- zirconium mononitride [P63/mmc], +1% uniaxial strain along [0001]: SevenNet-l3i5 (machine-learned potential) softest optical mode frequency at q = 0 (negative if unstable) 165.9 cm^-1
- Cd2Zn2S3Se [P3m1], +1.2% uniaxial strain along [1-100]: PBE+D3(BJ) electron effective mass 0.14 mₑ
- KHF2 [I4/mcm], +2.4% biaxial strain in the (110) plane, other dimensions held: SCAN theoretical bandgap energy 8.03 eV
- scandium mononitride [P63mc], on the lattice of InN: DFT-PBEsol (remark: without LO-TO splitting) highest optical phonon frequency at Γ 518 cm^-1 [experimental value: ScN (Fm-3m): highest zone-centre phonon 340.7 cm⁻¹ (film, spectroscopic ellipsometry)]
- RbFe2Bi2 [I4/mmm], spins alternating (110) planes: DFT-PBEsol magnetization M 0.00 μ_B/atom
- MgSn2O5 [Cmcm]: SevenNet-0 (machine-learned potential) atomic volume 13.5 Å³/atom
- wurtzite magnesium telluride, +1% biaxial strain in the (0001) plane: DFT-PBEsol atomic volume 34.3 Å³/atom [experimental value: unstrained MgTe (P63mc): volume 32.42 Å³/atom (diffraction)]
- BaB12Si [P4/mmm]: SevenNet-l3i5 (machine-learned potential) single-crystal elastic constant C11 293.9 GPa, single-crystal elastic constant C12 57.38 GPa, single-crystal elastic constant C13 56.15 GPa, single-crystal elastic constant C33 314.3 GPa, single-crystal elastic constant C44 -7.82 GPa
- Ag2TaNbO6 [R-3]: MACE-MPA-0 (machine-learned potential) (remark: without LO-TO splitting) highest optical phonon frequency at Γ 868 cm^-1
- Ta2GaC MAX phase [P63/mmc], -0.5% uniaxial strain along [0001]: DFT-PBEsol density of states within about 0.2 eV of the Fermi energy 0.393 states/eV per atom
- LuFe6Sn6 [P6/mmm]: DFT-PBE atomic volume 17.3 Å³/atom
- Bi3GaBr3 [Pm-3m]: DFT-PBE mass density 6.693 g cm⁻³, average nearest-neighbor distance 3.074 Å, cell length a 6.147 Å, mean Bi-site bond distance (CN = 6) 3.074 Å
- CdSiSb2 [P4/mmm]: DFT-PBE (remark: doubtful: it includes the strain energy of another functional's geometry) ΔH_f 0.41 eV per atom
- lithium tungsten oxide [Fd-3m]: DFT-PBEsol (remark: without LO-TO splitting) highest optical phonon frequency at Γ 927 cm^-1
- ScFeO3 [R-3]: SevenNet-0 (machine-learned potential) atomic volume 11.3 Å³/atom
- PtFe [R-3m]: DFT-PBEsol magnetization M 1.56 μ_B/atom [experimental value: PtFe (L1_0, P4/mmm): saturation moment per atom 1.7 μB (approximate value, magnetometry)]
- Fe2AlB2 MAB phase, -0.5% biaxial strain in the (100) plane: SevenNet-l3i5 (machine-learned potential) strain energy 0.217 meV/atom, average in-plane stress (tensile positive) -0.744 GPa
- Cs2TaNbS6 [Fm-3m]: PET-OMAD-S (machine-learned potential) atomic volume 23.0 Å³/atom
- BaSrHf2O6 [P4/mmm], -1.5% biaxial strain in the (001) plane: DFT-PBEsol average in-plane stress (tensile positive) -6.640 GPa
- HfZrTi2O8 [C222], +3.6% uniaxial strain along [001], other dimensions held: DFT-PBEsol average nearest-neighbor distance 1.998 Å, smallest first-neighbour distance of zirconium 2.058 Å, longest Zr–neighbour distance in the first coordination sphere 2.157 Å
- BaSrZr2O6 [P4/mmm], +2.4% biaxial strain in the (001) plane: DFT-r2SCAN (001) out-of-plane strain -1.091 %
- YCoO3 [Pnma]: PET-OMat-S (machine-learned potential) atomic volume 10.5 Å³/atom
- BaPb3 [R-3m], -2.25% biaxial strain in the (0001) plane, other dimensions held: DFT-PBEsol density of states within about 0.4 eV of the Fermi energy 0.488 states/eV per atom, average in-plane stress (tensile positive) -2.027 GPa
- barium metasilicate [Amm2], +2% biaxial strain in the (001) plane: DFT-PBEsol atomic volume 13.5 Å³/atom
- In3PAs2 [Imm2]: PET-OMat-S (machine-learned potential) (remark: without LO-TO splitting) highest optical phonon frequency at Γ 292 cm^-1
- TaNbCo4 [P-6m2], -2.4% biaxial strain in the (0001) plane: DFT-PBEsol (0001) out-of-plane strain 1.869 %
- MgZn3S4 [Pmm2], +3% biaxial strain in the (001) plane: HSE06@PBE theoretical smallest direct gap 3.126 eV [experimental value: Zn0.75Mg0.25S (alloy, P63mc): band gap 3.95 eV (film, 300 K, optical transmission)]
- Zn2SnSe2Te [I4/mmm]: DFT (LDA) ΔH_f -0.22 eV per atom
- cubic Ca3AsI3 [Pm-3m]: DFT-PBEsol single-crystal elastic constant C44 14.25 GPa, Poisson's ratio ν_H in the Hill approximation 0.244, longitudinal sound velocity v_l (polycrystalline) 3.833 km s⁻¹, polycrystalline transverse sound velocity 2.231 km s⁻¹, elastic-constant Debye temperature T_D 229.3 K
- HfMo2N3 [P-6m2]: DFT-PBEsol mass density 10.99 g cm⁻³, average nearest-neighbor distance 2.190 Å, cell length a 2.905 Å, length of lattice vector c 17.06 Å, mean Hf-site bond distance (CN = 6) 2.238 Å
- AlFe3O6 [R3]: r2SCAN+rVV10 theoretical bandgap energy 1.36 eV
- HfZrP2F2, sheet: DFT-PBEsol (remark: doubtful) VBM depth below vacuum 5.85 eV